DFT results

Co₃InN in Pm3̄m, no. 221, in the ferromagnetic phase / PBE / net magnetic moment: 0.53 μB per atom
InCr₃O₄Cl₄, two-dimensional crystal, biaxial strain ε∥ = -1.5% / PBEsol / net magnetic moment: 0.75 μB per atom
tolbachite (copper dichloride) in C2/m, no. 12, +4.5% shear deformation between [100] and [010] / rev-vdW-DF2 / net magnetic moment: 0.00 μB per atom
MnCoP in Pnma, no. 62, ε_biax = -1.5% in the (001) plane / PBE / net magnetic moment: 0.98 μB per atom [experiment: unstrained MnCoP (Pnma): saturation moment per atom 1 μB (approximate)]
CuCr2O4 in Fd-3m / r2SCAN / net magnetic moment: 0.71 μB per atom [experiment: CuCr2O4 (spinel): saturation moment per atom 0.071 μB]
B2 HfCo in Pm3̄m, no. 221 / SCAN / net magnetic moment: 0.51 μB per atom
Fe₃Ni₂ in C2/m, no. 12, uniaxial strain ∥ [001]: -2.25% / PW91 / net magnetic moment: 1.68 μB per atom [experiment: unstrained Fe0.6Ni0.4 (alloy, Fm-3m): saturation moment per atom 1.8 μB (experimental value quoted from Swartzendruber et al.)]
Mn₂CoFe in P4/mmm, no. 123 / PBEsol / net magnetic moment: 1.74 μB per atom
cubic perovskite strontium ferrate(IV), collinear AFM, moments changing sign from one (111) plane to the next / PW91 / net magnetic moment: 0.00 μB per atom [experiment: SrFeO3 (Pm-3m): saturation moment per atom 0.7 μB (in a saturating field, 4 K, pulsed-field magnetization along [111])]
DyLaNi₂C₄ in Amm2, no. 38 / PBEsol / net magnetic moment: 0.59 μB per atom
LiCr₂InF₈ in I422, no. 97, ε_biax = +1.2% in the (001) plane / LDA+U / net magnetic moment: 0.67 μB per atom
V₂SSe₃ in P3̄m1, no. 164 / r2SCAN / net magnetic moment: 0.31 μB per atom
VPtTe₄ in P2/m, no. 10, ε_biax = +1.5% in the (100) plane / PBE+D3(BJ) / net magnetic moment: 0.28 μB per atom
Sr₂CoMnO₅ in P4/mmm, no. 123, uniaxial strain ∥ [001]: +1.2% / revPBE / net magnetic moment: 0.67 μB per atom
La₂FeAlO₆ in Fm3̄m, no. 225 / r2SCAN / net magnetic moment: 0.28 μB per atom
SrFe2TiO6 in P4/mmm / r2SCAN / net magnetic moment: 0.88 μB per atom
Ta2CrN3 in P-62m / LAK / net magnetic moment: 0.28 μB per atom
PbCo2CO in Fmmm / PBE / net magnetic moment: 0.04 μB per atom
Zr₃RuFe in P6₃/m, no. 176 / PBE / net magnetic moment: 0.00 μB per atom
bcc elemental iron / revPBE / net magnetic moment: 2.23 μB per atom [experiment: saturation moment per atom 2.2 μB (bcc)]
thiospinel iron diindium tetrasulfide, in the ferromagnetic phase / LDA / net magnetic moment: 0.57 μB per atom
ScTiCu₂ in P4/mmm, no. 123, (001) plane strained biaxially by -3.6%, remaining dimensions unchanged / LDA / net magnetic moment: 0.07 μB per atom
Sr2ScReO6 in Fm-3m / optB86b-vdW (remark: doubtful) / net magnetic moment: 0.07 μB per atom
WTiV₂O₈ in C2/m, no. 12, uniaxially strained by +4.5% along [100], zero transverse strain / PBE / net magnetic moment: 0.31 μB per atom
Fe₅CdO₈ in F4̄3m, no. 216, external pressure of 3 GPa / LDA / net magnetic moment: 0.92 μB per atom
Fe₂Co₃Pt in Cmmm, no. 65, uniaxially strained by -3% along [001], zero transverse strain / PBEsol / net magnetic moment: 1.83 μB per atom
Pb₂NbTiO₆ in P4/mmm, no. 123, uniaxial strain ∥ [110]: +3% / HSE03 (remark: doubtful: a missing or small moment may come from starting with too little spin, or none) / net magnetic moment: 0.00 μB per atom
InGaCuO₄ in R3m, no. 160, uniaxial strain ∥ [0001]: -2% / PW91 / net magnetic moment: 0.14 μB per atom
Bi₂RuFeO₆ in R3, no. 146, uniaxial strain ∥ [0001]: -0.8% / PBEsol / net magnetic moment: 0.39 μB per atom
MnCoNi₆ in R3̄m, no. 166 / PBE / net magnetic moment: 1.02 μB per atom
HgBa₂CoO₄ in P4/mmm, no. 123, uniaxial strain ∥ [100]: +1.5% / PBE / net magnetic moment: 0.23 μB per atom
CoNiCu in I4mm, no. 107, uniaxially strained by +1% along [110], zero transverse strain / PBEsol / net magnetic moment: 0.74 μB per atom